Computed values

When the (010) surface of Zr2GaBi (space group Amm2) (5.9 Å film) is calculated with PBE, the density of states within about 0.2 eV of the Fermi energy is 1.081 states/eV per atom.
When a (101)-oriented slab of NiFe (approximately 8 Å thick) is calculated with PBE, the net magnetization is 1.70 μB/atom.
When a (001) slab of face-centered cubic Ir (thickness t = 9.6 Å) is calculated with SevenNet-l3i5 (machine-learned potential), the surface energy is 2.68 J/m2.
We ran r2SCAN on a (110) slab of Heusler NbNi2Al (thickness t = 8.4 Å) and found that its WF is 4.33 eV.
When a neutral boron vacancy in GaBP2 (space group P3m1, trigonal) (36-atom host supercell, chemical potentials taken from the elemental phases) is calculated with LDA (remark: doubtful: it includes the strain energy of another functional's geometry), the E_f is 0.58 eV.
We ran r2SCAN+D4 on a (11-20) slab of CdHgSe2 (space group P3m1, trigonal) (thickness t = 8.8 Å) and found that its electron affinity (EA) is 4.57 eV.
We ran HSE06 on a neutral oxygen vacancy (site 3 of 3) in ZnV2O6 (space group C2, monoclinic) (36-atom host supercell) (remark: doubtful) and found that its calculated maximum bandgap in the neighbourhood of the Fermi energy is 1.470 eV. Measurements on undoped ZnV2O6 (C2/m) find a band gap of 2.09 eV (powder, diffuse reflectance).
We ran r2SCAN on Nb4W4Al23Zn (space group I4/mmm) and found that its length of lattice vector a is 7.627 Å and its lattice parameter c is 16.80 Å.
We ran PBEsol on the (110) surface of CoCuAl (space group F-43m) (7.7 Å film) and found that its nearest-neighbor distance averaged over all atoms is 2.354 Å, its distance between the top and bottom atomic planes of the slab is 5.697 Å and its minimum atomic pair distance r_min is 2.302 Å.
We ran HSE06@PBE on a 2D slab of AlOCl (space group Pmmn, orthorhombic) (2-layer-thick film) and found that its calculated E_gap is 7.33 eV.
When a (10-10) slab of 2H-ZnS (thickness t = 6.6 Å) is calculated with PBEsol, the electron affinity (EA) is 3.59 eV. Experiment gives ZnS (phase not stated) an electron affinity of 3.9 eV (300 K).
When a neutral bismuth vacancy in rock-salt YBi (32-atom host supercell) is calculated with PBEsol, the mean outward displacement of first-shell atoms from the defect site is 0.014 Å and the maximum atomic displacement in the host lattice is 0.018 Å.
We ran r2SCAN+rVV10 on a 2D slab of W2Mo2Se6TeS (remark: doubtful) and found that its electron affinity (EA) is 3.84 eV.
When a (100) slab of FeB-type TiSi (space group Pnma, orthorhombic) (thickness t = 13.1 Å) is calculated with LDA, the density of states within about 0.2 eV of the Fermi energy is 0.571 states/eV per atom.
We ran r2SCAN on a sheet of Hf2ZrS3Se3 and found that its electron affinity (EA) is 5.10 eV.
We ran LDA on the (11-20) surface of In2AlP2As (space group P3m1) (8.3 Å film) (remark: doubtful: it includes the strain energy of another functional's geometry) and found that its surface energy is 0.73 J/m2.
When InGa6As2Sb5 (space group R3m, rhombohedral) is calculated with r2SCAN, the density of states within about 0.4 eV of the Fermi energy is 0.037 states/eV per atom.
When a phosphorus-for-nitrogen substitution (site 2 of 4) in HfZrN2 (space group P-6m2, hexagonal) (4.17% P substitution) is calculated with PBEsol, the density of states within about 0.4 eV of the Fermi energy is 0.261 states/eV per atom.
We ran PBE on ZrNb5CN5 (space group P3m1, trigonal) and found that its density of states within about 0.4 eV of the Fermi energy is 0.298 states/eV per atom.
When a (11-20) slab of CdHgZn2S4 (space group P3m1, trigonal) (thickness t = 3.9 Å) is calculated with PBEsol, the calculated direct gap E_g,dir is 2.395 eV.
When the (100) surface of Cd2ZnS3 (space group C2) (18.0 Å film) is calculated with PET-OMat-S (machine-learned potential), the surface energy is 0.36 J/m2.
When Ta2VC3 (space group Immm, orthorhombic) is calculated with PBE, the V/N is 10.6 A^3/atom.
When a (110) slab of MgAg2Al (space group Fm-3m, cubic) (thickness t = 6.9 Å) is calculated with PBE+D3, the WF is 4.25 eV.
When HfPt2SeS4Te (space group Cm, monoclinic) is calculated with PET-OMAD-S (machine-learned potential) (remark: doubtful: it includes the strain energy of another functional's geometry), the energy of mixing ΔE_mix (reference states: HfPt2Se5Te and HfPt2S5Te, both in space group Cm) is -15.09 meV atom⁻¹.
When Ta2WMo3 (space group Amm2, orthorhombic) is calculated with PBEsol, the density of states within about 0.2 eV of the Fermi energy is 0.510 states/eV per atom.
We ran PBEsol on a 2D slab of Hf2ZrSnSe8 and found that its mixing energy relative to isostructural HfZrSe4 and HfSnSe4 sheets is 13.28 meV atom⁻¹.
When a (110) slab of CdHgTe2 (space group Pmc21, orthorhombic) (thickness t = 11.9 Å) is calculated with r2SCAN+D4 (remark: doubtful: it includes the strain energy of another functional's geometry), the surface energy is 0.25 J/m2.
We ran LDA on the (001) surface of NaHS (space group P21/m) (11.6 Å film) and found that its electron affinity (EA) is 2.18 eV.
We ran WC on the (11-20) surface of GaAlPSb (space group R3m) (8.3 Å film) and found that its electron affinity (EA) is 4.10 eV.
When a neutral gold vacancy in AuGaO2 (space group P63/mmc, hexagonal) (32-atom host supercell) is calculated with PBE, the mean outward displacement of first-shell atoms from the defect site is 0.058 Å and the maximum atomic displacement in the host lattice is 0.058 Å.
When a (110) slab of TiRhCoAl (space group P4mm, tetragonal) (thickness t = 4.2 Å) is calculated with PBEsol, the calculated E_gap is 0.00 eV.
We ran LAK on the (001) surface of α-cristobalite SiO2 (space group P41212) (8.9 Å film) (remark: doubtful: it includes the strain energy of another functional's geometry) and found that its surface energy is 2.16 J/m2. As measured, SiO2 (phase not stated) has a mean surface energy of 0.307 J/m² (silica).